| compound | space group | system | theory | remark | result | experiment |
|---|---|---|---|---|---|---|
| ottemannite Sn2S3 | - | +1% biaxial strain parallel to (010) | rVV10 | without LO-TO splitting | highest Γ-point phonon frequency 292 cm-1 | - |
| Ba2BiTaO6 | R-3 | +1% strain applied along the [0001] axis | PBEsol | - | V/N 15.7 Å3/atom | - |
| ordered ScIn0.5Ga0.5O3 | R3 | R3 configuration, 100% heteroatomic pairs | PBE0 | - | theoretical band gap 5.34 eV | - |
| Ti3S2Se4 | P3m1 | - | PBE+D3(BJ) | - | theoretical band gap 0.00 eV | - |
| NiFe2 | Fm-3m | - | PBEsol | - | enthalpy of formation 0.54 eV/atom | - |
| RbMgBO3 | P6_3/mmc | - | PBEsol | without LO-TO splitting | highest Γ-point phonon frequency 1130 cm-1 | - |
| In4AsN3 | P-43m | - | RPBE | - | V/N 20.0 Å3/atom | - |
| NbW2Mo3C6 | P3m1 | - | revTPSS | doubtful: it includes the strain energy of another functional's geometry | enthalpy of formation -0.26 eV/atom | - |
| Sc5In2N7 | R-3m | - | PBE | - | harmonic average of the effective mass of holes over crystal directions 0.412 m_0 | - |
| ordered Hf0.5Ti0.5TaSi4 | Pm | -3.6% biaxial strain in (001), no Poisson relaxation | PBE | - | DOS within ~0.4 eV of EF 0.386 states/eV per atom; E(ε) − E(0) 53.77 meV per atom; avg. in-plane stress (+ = tension) -17.23 GPa | - |
| Ga5BAs6 | P3m1 | +3% biaxial strain parallel to (10-10) | PBEsol | doubtful: the gap is so narrow that the bands may be crossed or inverted | theoretical band gap 0.02 eV | - |
| anatase-type ZrO2 | I41/amd | - | r²SCAN | - | theoretical Eg^dir 4.745 eV | ZrO2 (monoclinic, P21/c): smallest direct gap = 5.3 eV (electron energy loss spectroscopy) |
| La2O3 | P-3m1 | - | PBE | - | V/N 16.7 Å3/atom | La2O3 (Ia-3): volume = 18.62 Å³/atom (diffraction) |
| FeCoPtNi | Pmmm | - | PET-OMat-S (machine-learned potential) | - | bulk modulus B0 178 GPa | - |
| RbFe3F10 | I-42m | - | PBE+U | - | lattice parameter a 7.633 Å; lattice parameter c 10.81 Å | - |
| BaNbO3 | Pm-3m | P = 20 GPa | PBEsol | without LO-TO splitting | highest Γ-point phonon frequency 678 cm-1 | - |